First-principles data

Compound & Symmetry & observed & Method & Longitudinal speed of sound in a polycrystal [km/s] & Transverse speed of sound in a polycrystal [km/s] & Elastic Debye temperature [K] \\
\hline
ordered Al$_{0.5}$Ga$_{0.5}$P$_{0.25}$As$_{0.5}$Sb$_{0.25}$ & P2 & - & GFN1-xTB (tight binding) & 4.768 & 2.469 & 287.2 \\
cubic CaO$_3$Sn & - & CaO3Sn (orthorhombic, Pnma): longitudinal speed of sound = 6.97 km/s (polycrystal); CaO3Sn (perovskite structure, Pnma): transverse speed of sound = 3.87 km/s (polycrystal) & MACE-MPA-0 (machine-learned potential) & 7.148 & 4.035 & 561.8 \\
O$_6$PbS$_2$Sr & Pm & - & DFT (PBE) & 4.058 & 2.156 & 290.3 \\
zinc-blende AlAs & F-43m & longitudinal speed of sound = 5.7 km/s (approximate, derived from GaAs/AlAs superlattice line frequencies with elastic model, along growth axis, Raman folded acoustic phonons), Debye temperature = 417 K (sphalerite) & DFT (PBEsol) & 5.816 & 3.264 & 380.4 \\
B1 PbS & - & longitudinal speed of sound = 3450 m/s, or 3.45 km/s (300 K, ultrasonic pulse-echo), transverse speed of sound = 1.9 km/s (300 K, ultrasonic pulse-echo), Debye temperature = 227 K (cubic, single crystal) & DFT (PBEsol) & 3.670 & 2.043 & 229.5 \\
CrIrCoPb & F-43m & - & PET-OMat-S (machine-learned potential) & 3.967 & 1.894 & 253.4 \\
sphalerite-type TeZn & - & longitudinal speed of sound = 3.8 km/s (298 K), Debye temperature = 225.3 K (from elastic constants, ultrasonic elastic constants at low temperature) & bond-order (force field) & 3.842 & 1.896 & 210.2 \\
ordered In$_{0.25}$Al$_{0.75}$P$_{0.5}$Sb$_{0.5}$ & Pmm2 & - & DFT (PBE) & 5.098 & 2.886 & 320.4 \\
spinel In$_2$O$_4$Zn & - & - & DFT (PBE) & 5.750 & 3.008 & 423.3 \\
ordered AlP$_{0.25}$As$_{0.75}$ & Amm2 & - & DFT-LDA & 6.279 & 3.575 & 424.0 \\
Ge$_3$Si$_8$Sn & C2 & - & GFN1-xTB (tight binding) & 6.293 & 3.422 & 398.4 \\
Sc2AlInO6 & R3 & - & DFT (PBE) & 7.666 & 4.046 & 598.0 \\
ordered Cs$_{0.75}$Rb$_{0.25}$Cl & Im$\bar{3}$m & - & vdW-DF-cx & 3.201 & 1.830 & 191.1 \\
SnGeSi22 & P1 & - & PET-OMAD-S (machine-learned potential) & 7.329 & 4.145 & 500.6 \\
RuGe (ruthenium germanide) & Pm$\bar{3}$m & - & DFT (PBE) & 5.429 & 2.609 & 362.3 \\
Al3In5Ga2As10 & Pm & - & PET-OMAD-S+D3(BJ) (machine-learned potential) & 4.439 & 2.354 & 269.1 \\